Within PBEsol, C1 Hf1 N1 Ta1 (P4/mmm) is found to have a calculated band gap E_g of 0.0 eV. Within PBE+rVV10L, ordered Ge0.75Si0.25 (Cm) (-3% equibiaxial strain in (001)) (remark: doubtful: the gap is so narrow that the bands may be crossed or inverted) is found to have a calculated band gap E_g of 0.1 eV. A free-standing 2D crystal of Mo1 Re1 Se4 (uniaxially strained in-plane by -0.8%, normal to a shortest lattice vector) was studied in r2SCAN, where its density of states N(E) averaged over approximately E_F ± 0.2 eV equals 0.458 states/eV per atom. S7 Se1 Sn3 Ti1 (P3m1) was studied in rev-vdW-DF2, where its crystallographic density D_x equals 4.333 g cm⁻³, its average nearest-neighbor distance ⟨d_NN⟩ equals 2.566 angstrom, its unit cell dimension a equals 3.642 angstrom, its lattice parameter c equals 23.59 angstrom and its mean Ti-site bond distance (CN = 6) equals 2.481 angstrom. Bi1 Ga3 P2 (I-4m2) was studied in PBEsol, where its calculated band gap E_g equals 0.0 eV. ferroelectric orthorhombic ZrO2 was studied in PBEsol, where its atomic volume equals 11 Å3/atom. Experimentally, it has a volume of 11.28 Å³/atom (diffraction). Within PBE+D3(BJ), Al1 As1 Ga2 Sb2 (P3m1) is found to have an atomic volume of 27 Å3/atom. ordered CuGa0.5Al0.5O2 (P-3m1) was studied in PBEsol, where its elastic stiffness coefficient c33 equals 539.1 GPa and its elastic stiffness coefficient c44 equals 33.43 GPa.